Calculated properties

HSEsol run on MnSO4 (Cmcm), -3.6% biaxial strain in the (001) plane finished: net magnetic moment μ = 0.83 Bohr magnetons per atom
r2SCAN run on VMnFeGa (P-43m) (remark: doubtful: the run may have ended in a false, metastable or unconverged electronic or spin state) finished: net magnetic moment μ = 1.09 Bohr magnetons per atom [experiment: VMnFeGa (alloy, disordered L2_1-type Heusler, Fe/Mn mixed 50:50, Fm-3m): saturation moment per atom 0.23 μB (5 K, isothermal magnetization)]
r2SCAN run on RuNi5Cu2 (P-6m2), at 2.5 GPa finished: net magnetic moment μ = 0.56 Bohr magnetons per atom
LDA run on C14H24N2NiO15P4 (C2/c), -2% biaxial strain in the (001) plane finished: net magnetic moment μ = 0.03 Bohr magnetons per atom
r2SCAN run on Gd2Ag2In (P4/mbm), on the lattice of Gd2Ni2In finished: net magnetic moment μ = 3.01 Bohr magnetons per atom
PBEsol run on CaRh2O6 (P-31m), on the lattice of SrRh2O6 finished: net magnetic moment μ = 0.24 Bohr magnetons per atom
PBEsol run on Fe6NiPt5 (Immm) finished: net magnetic moment μ = 1.60 Bohr magnetons per atom
LDA run on S6TiVZr (Cm), on the lattice of ZrTiVSe6 finished: net magnetic moment μ = 0.11 Bohr magnetons per atom